Calculated properties

MgB2C2 (space group P-3m1, #164) by GGA-PBE -> mean atomic volume 7.5 A^3/atom
ordered Cd0.25Hg0.25Zn0.5S (space group Cm, #8), biaxial ε∥ = -1.2%, (010) plane by Stillinger-Weber (force field) -> mean atomic volume 21.9 A^3/atom
GeSi2N4 (space group Pm, #6), biaxial ε∥ = +1.2%, (001) plane by PET-OMat-S (machine-learned potential) -> mean atomic volume 11.5 A^3/atom
Ta3W5 (space group Pmmm) by GGA-PBEsol -> mean atomic volume 16.3 A^3/atom
Rh5B4 (space group P6_3/mmc, #194), uniaxially strained by -0.5% along [11-20] by r2SCAN meta-GGA -> mean atomic volume 10.8 A^3/atom [observed: unstrained Rh5B4 (P63/mmc): volume 10.72 Å³/atom (diffraction)]
δ′-Al3Li by PBE+D3 -> mean atomic volume 15.8 A^3/atom
LaAlO3 (space group I4/mcm) by MACE-MPA-0 (machine-learned potential) -> mean atomic volume 11.2 A^3/atom [observed: LaAlO3 (Pm-3m): volume 11.08 Å³/atom (diffraction)]
KYHf2O6 (space group Amm2) by GGA-PBEsol -> mean atomic volume 13.6 A^3/atom
ZnCuNiTi (space group P4mm, #99) by GGA-PBE -> mean atomic volume 13.5 A^3/atom
B2 ZrCu, biaxial ε∥ = +1.5%, (111) plane by PET-OMat-S (machine-learned potential) -> mean atomic volume 17.7 A^3/atom
CsKS (space group F-43m) by DFT-LDA -> mean atomic volume 36.5 A^3/atom
ordered In0.5Ga0.5N (space group P-4m2, #115), uniaxially strained by -2% along [100] by PBE+D3(BJ) -> mean atomic volume 13.6 A^3/atom
zinc-blende GaAs by CHGNet 0.3.0 (machine-learned potential) -> mean atomic volume 23.7 A^3/atom [observed: volume 22.59 Å³/atom (diffraction)]
ZnSiN2 (space group P-6m2, #187) by r2SCAN+D3(BJ)-ATM -> mean atomic volume 11.4 A^3/atom
ordered Hf0.25Ti0.75O2 (space group Immm, #71) by PET-MAD-S 1.6 (machine-learned potential) -> mean atomic volume 10.9 A^3/atom
ordered Hf0.5Ti0.5O2 (space group P-4m2, #115) by r2SCAN meta-GGA -> mean atomic volume 10.5 A^3/atom
Al3PAsSb (space group Imm2, #44) by revPBE -> mean atomic volume 25.0 A^3/atom
BiPbSbTe4 (space group I-4m2, #119), pressure: 2 GPa by GGA-PBEsol -> mean atomic volume 32.9 A^3/atom
RuCo (space group P2/m, #10) by GGA-PBEsol -> mean atomic volume 11.8 A^3/atom
Cs2TeCl3Br3 (space group R3m, #160) by PET-OMAD-S+D3(BJ) (machine-learned potential) -> mean atomic volume 31.1 A^3/atom
CuSe (space group P6_3mc, #186) by PET-OMAD-S (machine-learned potential) -> mean atomic volume 19.7 A^3/atom [observed: CuSe (P63/mmc): volume 19.31 Å³/atom (diffraction)]
SiGe (space group Imm2) by PET-OMAD-S (machine-learned potential) -> mean atomic volume 21.2 A^3/atom
alpha-quartz GeO2 (space group P3221), +0.75% biaxial strain in the (11-20) plane by CHGNet 0.3.0 (machine-learned potential) -> mean atomic volume 14.5 A^3/atom [observed: unstrained GeO2 (P3221): volume 13.53 Å³/atom (diffraction)]
GeSi5 (space group Cmc2_1, #36) by GFN1-xTB (tight binding) -> mean atomic volume 24.0 A^3/atom
MnMo (space group Cmmm, #65) by MACE-MPA-0 (machine-learned potential) -> mean atomic volume 13.7 A^3/atom
YMgKN2 (space group P-4m2, #115), pressure: 4 GPa by TPSS -> mean atomic volume 20.1 A^3/atom
Te2MoO9 (space group Cmmm, #65), pressure: 9 GPa by GGA-PBEsol -> mean atomic volume 13.9 A^3/atom
Al3YN4 (space group Pm, #6) by GGA-PBEsol -> mean atomic volume 12.1 A^3/atom
beta-tin Si, uniaxially strained by +4.5% along [110] by GGA-PBEsol -> mean atomic volume 15.3 A^3/atom [observed: unstrained Si (Fd-3m): volume 20.02 Å³/atom (diffraction)]
Ni3Eu2Ge2 (space group Pmma, #51) by PBE+U -> mean atomic volume 19.4 A^3/atom
Sn3SSe2 (space group P-3m1) by GGA-PBEsol -> mean atomic volume 25.3 A^3/atom
La3YO6 (space group P3m1) by GGA-PBE -> mean atomic volume 16.0 A^3/atom